Calculated properties

With DFT (PBEsol), we obtain for ZrHfCN (space group P3m1) (remark: doubtful: it includes the strain energy of another functional's geometry) an energy of formation of -1.5 eV/atom.

With DFT (PBE), we obtain for PbTi2SnS6 (space group P4/mmm) a density of 4.729 g/cm³, a mean distance to the nearest neighbour of 2.573 Å, a lattice constant a of 4.760 Å, a lattice constant c of 9.517 Å and a mean distance from the S site to its 2 nearest neighbours of 2.380 Å.

With r2SCAN meta-GGA, we obtain for Ba6SiGeO10 (space group I-42m) (biaxial ε_∥ = +0.5%, (110) plane) (remark: doubtful) a hole mass (harmonic mean over directions) of 1.227 m_e.

Calculations on ordered Ga0.125Al0.875As (space group P-4m2) ((001) in-plane biaxial strain of +3%, no out-of-plane cell relaxation) with DFT (PBEsol) (remark: without LO-TO splitting) yield a top optical phonon of 357 cm-1.

Measurements on Sn3N4 (γ, spinel, Fd-3m) find a Vickers hardness of 11 GPa. With DFT (PBEsol), we obtain for Sn3N4 (space group I-43d) a Poisson's ratio (Hill average) of 0.279 and a Vickers hardness (empirical estimate) of 5.960 GPa.

With HSE06@PBE, we obtain for Al2GaIn3N6 (space group P3m1) ((10-10) in-plane biaxial strain of +1.5%, no out-of-plane cell relaxation) a theoretical band gap of 1.1 eV.

With DFT (PBE), we obtain for CsCl-type AuLi (space group Pm-3m) (shear strain of +2.4% between the [001] and [110] directions) a theoretical band gap of 0.0 eV.

Calculations on CaCH2O3Cl (space group C2/m) (biaxial ε_∥ = -2%, (001) plane) with DFT-LDA yield a theoretical band gap of 3.4 eV.

With DFT-LDA, we obtain for InBN2 (space group P-4m2) (uniaxially strained by +1.5% along [110], zero transverse strain) an energy relative to the unstrained cell of 2.209 meV/atom and a uniaxial stress, positive in tension of 4.780 GPa.

Experiment gives Pd3Ta (I4/mmm) a volume of 15.01 Å³/atom (diffraction). Calculations on D022 Pd3Ta (space group I4/mmm) with TPSS yield a volume of 15 Å³/atom.

With r2SCAN meta-GGA, we obtain for ordered Ga0.5Sc0.5N (space group R-3m) a theoretical smallest direct gap of 3.299 eV.

With HSE06+D3(BJ), we obtain for Rb6BiAs (space group P4/mmm) a theoretical band gap of 0.5 eV.

Calculations on ordered Si0.5Sn0.5 (space group Fm-3m) with r2SCAN+rVV10 yield a theoretical band gap of 0.0 eV.

Calculations on PbZrBa2O6 (space group P4/mmm) (lattice fixed to that of Ba2TiPbO6) with DFT (PBE) yield a theoretical band gap of 1.9 eV.

Calculations on Hf5ZrN6 (space group P-62m) (+1.5% uniaxial strain along [0001]) with DFT (PBE) yield a volume of 12 Å³/atom.

Calculations on Mn6ZnGeC2 (space group P4/mmm) (+2.25% shear strain between [100] and [001]) with PW91 yield a density of states within about 0.2 eV of the Fermi level of 0.755 states/eV per atom, a spin polarisation near the Fermi level of -44.58 % and a largest spin moment on one atom of 2.331 μB.